Calculations on SnWS4 in P-6m2 (+1.2% (0001) biaxial strain) with HSE06 yield a computed energy gap of 0.5 eV.
With PBE, we obtain for brownmillerite In2Ba2O5 (uniaxial [001] strain of +1%) a computed energy gap of 1.0 eV. In experiments on In2Ba2O5 (Ima2), the optical gap is 2.94 eV (at an unstated temperature, by diffuse reflectance spectroscopy, on a polycrystal).
Calculations on SnSi7 in P-43m (+0.5% (001) biaxial strain) with GW (G0W0@PBE) yield a computed energy gap of 0.6 eV.
Calculations on Y4P3F3 in P2/m with PBE0@PBE yield a computed energy gap of 1.4 eV.
Calculations on SnPbCs2Br6 in P4/mmm (in the Cs2PbSnI6 lattice) with PBE yield a computed energy gap of 1.7 eV.
With PBEsol, we obtain for Ni2CoSi6 in Immm (uniaxial [100] strain of +1.5%) a computed energy gap of 0.0 eV.
Calculations on AlScY2N4 in R-3m (ordering with R3m symmetry, 40% of pairs unlike) with PBE yield a computed energy gap of 0.2 eV.
With HSE06@PBE, we obtain for an atomically thin sheet of Sn3GeTe4 a computed energy gap of 0.7 eV.